DFT results

When In2Te5 (diindium pentatelluride) (I4/m) is calculated with PET-OMat-S (machine-learned potential), the elastic stiffness coefficient c44 is 16.19 GPa, the isotropic Poisson ratio (VRH) is 0.140, the longitudinal sound speed in the polycrystalline material is 2.475 km s⁻¹, the S-wave velocity of the polycrystalline material is 1.601 km s⁻¹ and the θD from the mean sound velocity is 157.1 K.

We ran HSE06@PBE on PbO (lead(II) oxide) (Cmce) and found that its calculated lowest direct bandgap is 2.634 eV. In experiments on PbO (P4/nmm), the smallest direct gap is 2.84 eV (300 K, optical absorption).

We ran PET-OMat-S (machine-learned potential) on calcite-type aluminum orthoborate (R-3c) and found that its elastic stiffness coefficient c44 is 93.09 GPa, its isotropic Poisson ratio (VRH) is 0.240, its longitudinal sound speed in the polycrystalline material is 10.24 km s⁻¹, its S-wave velocity of the polycrystalline material is 5.992 km s⁻¹ and its θD from the mean sound velocity is 983.4 K.

When SrCaSn2O6 (P4/mmm) is calculated with PBE0@PBE, the calculated E_gap is 4.12 eV.

We ran LDA (VWN) on CaMg2Sb2 (P-3m1) and found that its reciprocal of the direction-averaged inverse hole effective mass is 0.202 m0.

When CdMn2GeO6 (P-3m1) (in the unit cell of CdMn2SiO6) is calculated with optB88-vdW, the magnetic moment per atom is 0.77 μB per atom.

We ran WC on RuMoN2 (R-3m) and found that its mean atomic volume is 9.7 Å3/atom.

When ordered In0.5Ga0.5S (P-6m2) is calculated with LDA (VWN), the calculated lowest direct bandgap is 0.812 eV.